Simulation summary

compound, symmetry, system, experimental value, theory, remark, calculated band-gap energy [eV]
TiP2O7, P21/c, -, -, HSE06, -, 4.79
GdAl7Nb8O32, Pm, -, -, r2SCAN, -, 3.69
Sc11Ti13N22, C2/m, -, -, r2SCAN, -, 0.00
Ge₄As₂Te₇, R-3m, -, -, r2SCAN+rVV10, -, 0.14
LiSrNd₃TiO₈, Cm, -, -, GW (G0W0 from r2SCAN), 4f levels left out, 5.21
Pb₃Bi₄Te₆, R-3m, -, -, r2SCAN+rVV10, -, 0.00
Mg₁₄SnTe₁₆, Cm, -, -, HSE06, -, 1.36
Cd3ZnO4, Pmn21, -, "Cd3ZnO4 (alloy, Fm-3m): optical gap = 2.8 eV", HSE06, -, 1.30
K16BiV15O48, Pm, -, -, HSE06, -, 3.95
Tl₃Y₅O₁₂, R-3, -, -, HSE06, -, 2.68
Na₂LiSi₂B₆, P-3m1, -, -, HSE06, -, 1.90
LiAc₂CuO₂Se₂, P-4m2, -, -, HSE06, -, 2.92
Ce₇Y₂Pt₂Pa₂O₂₄, Immm, -, -, HSE06, -, 1.86
Ge₂Se₃S, P4₂/nmc, -, -, r2SCAN+rVV10, -, 0.92
Ba₅(BO₃)₃Br, C222₁, -, -, HSE06, -, 5.50
YHf₂O₅Cl, P2₁/c, -, -, HSE06, -, 5.59
MgHgTe₂, R3m, -, -, r2SCANh, -, 1.07
Li2HgAl2S5, C2221, -, -, HSE06, -, 3.31
Fe₃Al₂CO₂, P-3m1, -, -, r2SCAN, -, 0.00
ScInS2, C2/c, -, -, HSE06, -, 1.48
PtSi₂, P2₁/c, -, -, r2SCAN, -, 0.00
ferroselite (FeSe₂), -, -, band gap = 0.9 eV, HSE06, -, 1.58
TiTa₁₁WSi₃B₁₄, Pmmn, -, -, PBEsol, -, 0.00
GdZr₆TaO₁₆, I-4m2, -, -, HSE06, -, 5.27
Ru₃Al₂, I4/mmm, -, -, r2SCAN, -, 0.00
Sr₂PtHfO₆, P2₁/c, NSP calculation, -, r2SCAN, -, 2.19
Cs₆WO₄TeF₂, F-43m, -, -, r2SCAN+rVV10, -, 2.27
GeSi, P-6m2, -, "Si0.5Ge0.5 (alloy, amorphous): optical gap = 1.43 eV (film, hydrogenated a-Si,Ge:H, about 50 at.% Ge, magnetron sputtered, Tauc plot)", HSE06, -, 0.68
MnRh₂GaAl₃, R3m, -, -, r2SCAN, -, 0.00
NaLa₂NS₂, P-3m1, -, -, DD-r2SCANH with spin-orbit coupling, -, 2.56
Mn₃Pd₂, Pmmm, -, -, r2SCAN+rVV10, -, 0.00
Zr₇Rh₃B₁₆, R-3m, -, -, r2SCAN, -, 0.00